At the DFT-PBE level, InCrO3 (R3c) (+1% biaxial strain in the (11-20) plane) shows a lattice strain perpendicular to the (11$\bar{2}$0) planes of -0.853 %. According to WC, Ni$_2$PI (Pmn2$_1$) has an electronic DOS in a window of about ±0.2 eV centered on the Fermi energy of 0.598 states/eV per atom. At the DFT-PBEsol level, WHf$_4$C$_5$ (R$\bar{3}$m) shows an electronic DOS in a window of about ±0.2 eV centered on the Fermi energy of 0.203 states/eV per atom. At the SevenNet-0 (machine-learned potential) level, Zr$_2$Pb$_3$Se$_7$ (I4/mmm) shows a formation energy of -0.8 eV/atom. At the DFT-HSE06 level, a sheet of GeSnSe4 (+1.6% biaxial strain in its plane) shows a theoretical energy band gap of 1.0 eV. According to DFT-PBE, Al$_3$As$_2$PO$_{12}$ (C2) has a volume of 14 A^3/atom. At the PBE+rVV10L level, RhCo (R-3m) shows an electronic DOS in a window of about ±0.2 eV centered on the Fermi energy of 1.495 states/eV per atom, a mean carrier speed at the Fermi energy of 3.574 10⁵ m/s, a spin polarisation in the vicinity of the Fermi level of -23.32 % and a largest on-site spin moment of 1.794 μB. According to DFT-PBEsol, cubic perovskite FeSrO$_3$ (Pm$\bar{3}$m) (spins alternating (110) planes) has a magnetization M of 0.0 μB/atom. When FeSrO3 (Pm-3m) is measured, the saturation moment per atom is 0.7 μB (in a saturating field, 4 K, pulsed-field magnetization along [111]). At the DFT-PBE level, In2AlAs3 (I-4m2) (-3.6% biaxial strain in the (110) plane, other dimensions held) shows a ⟨d$_{NN}$⟩ of 2.524 Å, a distance from indium to the closest atom in its first coordination shell of 2.594 Å and a distance from In to its farthest first-shell neighbor of 2.604 Å. At the DFT-HSE06 level, AlB3As4 (P-43m) shows a theoretical minimum direct energy gap of 1.558 eV. At the DFT-PBEsol level, a freestanding sheet of ZrS$_2$ (+4.8% uniaxial strain in its plane, at right angles to a shortest lattice vector) shows a theoretical minimum direct energy gap of 1.291 eV. According to GW (G0W0@PBE), TiO$_2$ (P4$_2$/nmc) (on the lattice of HfO2) has a theoretical minimum direct energy gap of 3.189 eV. Experimentally, unstrained TiO2 (anatase, I41/amd) has a smallest direct gap of 3.5 eV.